Calculated properties

LuBi3Cu4W8O32 [#2] was studied in HSE06, where its magnetization M equals 0.0 Bohr magnetons per atom.
Within r2SCAN, Sc2NbN3 [#164] is found to have a magnetization M of 0.0 Bohr magnetons per atom.
Sc3Se [#62] was studied in r²SCAN+rVV10, where its magnetization M equals 0.0 Bohr magnetons per atom.
Within r2SCAN, SrCd2 [#74] is found to have a magnetization M of 0.0 Bohr magnetons per atom.
Rb2CuTaS4 [#70] was studied in r²SCAN+rVV10, where its magnetization M equals 0.0 Bohr magnetons per atom.
Within r2SCAN, TaPd9Sn2 [#123] is found to have a magnetization M of 0.0 Bohr magnetons per atom.
Within PBEsol, SnGe2Si [I-42d] is found to have a magnetization M of 0.0 Bohr magnetons per atom.
Na8Al6Si6O25 [#146] was studied in r2SCAN, where its magnetization M equals 0.0 Bohr magnetons per atom.
Within r²SCANh, Ag23Cu(PO4)8 [#82] is found to have a magnetization M of 0.0 Bohr magnetons per atom.
Within r2SCAN, ordered Cd0.2Zn0.8O [#36] is found to have a magnetization M of 0.0 Bohr magnetons per atom.
Within r²SCAN+rVV10, CaMgGeO4 [#62] is found to have a magnetization M of 0.0 Bohr magnetons per atom.
In17Sn12 [#217] was studied in r2SCAN, where its magnetization M equals 0.0 Bohr magnetons per atom.
Within r2SCAN, Zr3N4 [Pnma] is found to have a magnetization M of 0.0 Bohr magnetons per atom.
Within r2SCAN, GdCu5Al7 [Imm2] is found to have a magnetization M of 0.0 Bohr magnetons per atom.
Sc3Zn2Al [#65] was studied in r2SCAN, where its magnetization M equals 0.0 Bohr magnetons per atom.
Within r²SCAN+rVV10, quaternary Heusler MnCoNiSn is found to have a magnetization M of 1.5 Bohr magnetons per atom. When MnCoNiSn (F-43m) is measured, the saturation moment per atom is 1.2 μB (5 K, magnetisation isotherm to 50 kOe).
Within r2SCAN, MgGaGeN3 [#9] is found to have a magnetization M of 0.0 Bohr magnetons per atom.
Within r2SCAN, Ca3Fe2O7 [#36] (remark: the magnetic order is undecided) is found to have a magnetization M of 0.0 Bohr magnetons per atom.
Within r2SCAN, Al2Mo3O12 [Pbcn] is found to have a magnetization M of 0.0 Bohr magnetons per atom.
CdC6H9N9·3H2O [Cc] was studied in r²SCAN+rVV10, where its magnetization M equals 0.0 Bohr magnetons per atom.
NaInSi2O6 pyroxene was studied in r2SCAN, where its magnetization M equals 0.0 Bohr magnetons per atom.
Ba3CeCr2O9 [#164] was studied in r2SCAN (remark: the magnetic order is undecided), where its magnetization M equals 0.0 Bohr magnetons per atom.
GdMnGe [#129] was studied in r2SCAN, where its magnetization M equals 2.6 Bohr magnetons per atom.
ScGeSe3 [#148] was studied in r²SCAN+rVV10, where its magnetization M equals 0.0 Bohr magnetons per atom.